* Gd4C2OSe [R-3m]: DFT-r2SCAN (remark: the magnetic order is undecided) largest atomic moment 6.95 μB, magnetisation 0.00 T, size of the spin polarisation at Fermi level 0.0 %, lead of parallel spins over the best other order -1 meV per magnetic atom
* Ca3In2Te4 [P-3m1]: a fit to the RPA's screening (on r2SCAN's bands) inverse range of the screening 1.15 Å⁻¹
* BaFe4O7 [Pmmn]: r2SCAN+U formation energy -1.94 eV per atom
* cubic LiAgBe4 [F-43m, cubic]: DFT-r2SCAN shear modulus 112.4 GPa, Young's modulus 247 GPa
* monoclinic NaUN2 [C2/c, monoclinic]: DFT-r2SCAN volume 14.7 Å³ per atom
* CrFeAs [P-62m]: DFT-PBE volume 12.9 Å³ per atom
* monoclinic LaCuSnS3 [P21/m, monoclinic]: DFT-PBEsol magnetic moment 0.00 μB per atom
* monoclinic Os2SbAsTe2 [P21, monoclinic]: DFT-r2SCAN density 10.79 g/cm³, energy above competing phases 102 meV/atom, cohesive energy 4.47 eV/atom
* antipovite (Cu5O2(PO4)2): a test of r2SCAN's magnetic order (no splitting calculated) mean altermagnetic splitting in HSE06 0.000 eV
* LiBeF3 [Pnma]: DFT-r2SCAN formation energy -3.19 eV per atom; vs experimental value: LiBeF3 (phase not stated): formation enthalpy -1632.6 kJ/mol, or -3.3842 eV/atom
* orthorhombic K2Ni3Se4 [Fmmm, orthorhombic]: DFT-r2SCAN formation energy -0.74 eV per atom
* rhombohedral Ag4Sn3Se5 [R-3m, rhombohedral]: DFT-PBE calculated band gap 0.10 eV
* RbInW2O8 [P-3m1]: DFT-HSE06 magnetic moment 0.00 μB per atom
* tetragonal WMo3Si8 [P4/mmm, tetragonal]: DFT-r2SCAN density 7.20 g/cm³, energy above competing phases 0 meV/atom, cohesive energy 5.62 eV/atom, states at Fermi level 0.07 per eV per atom
* tetragonal K2TlVS4 [I-42m, tetragonal]: DFT-r2SCAN formation energy -1.15 eV per atom
* monoclinic Cs2P4O11 [C2, monoclinic]: DFT-r2SCAN magnetic moment 0.00 μB per atom
* CsKCa2F6 [P4/mmm]: r2SCAN0 formation energy -3.78 eV per atom
* Li2Mg2Mn3As4 [I-42m], transition: Néel: r2SCAN linear response, Monte Carlo Néel temperature by linear response 267 K
* Bi3O2Cl2F3 [P-1], (10-1) surface: r2SCAN+rVV10 surface energy 0.29 J/m²
* SrCrAs [P4/nmm]: DFT-r2SCAN calculated band gap 0.00 eV
* cubic perovskite SrIrO3: DFT-r2SCAN largest atomic moment 0.39 μB, magnetisation 0.00 T, size of the spin polarisation at Fermi level 0.0 %, lead of parallel spins over the best other order -8 meV per magnetic atom
* sp-beryllium phosphorus nitride: DFT-PBE shear modulus 249 GPa, Young's modulus 569 GPa
* monoclinic CrTh2VS6 [P21/c, monoclinic]: DFT-r2SCAN largest altermagnetic splitting 0.23 eV, mean altermagnetic splitting 0.033 eV, lead of the best altermagnetic order over the best other 0.3 meV per magnetic atom
* cubic barium cobaltite (BaCoO3) [Pm-3m, cubic]: r2SCAN+U largest atomic moment 2.58 μB, magnetisation 0.59 T, size of the spin polarisation at Fermi level 23 %, lead of parallel spins over the best other order 11 meV per magnetic atom; vs experimental value: BaCoO3 (P63/mmc): ordered moment 0.53 μB (for Co, by neutron diffraction, on a powder)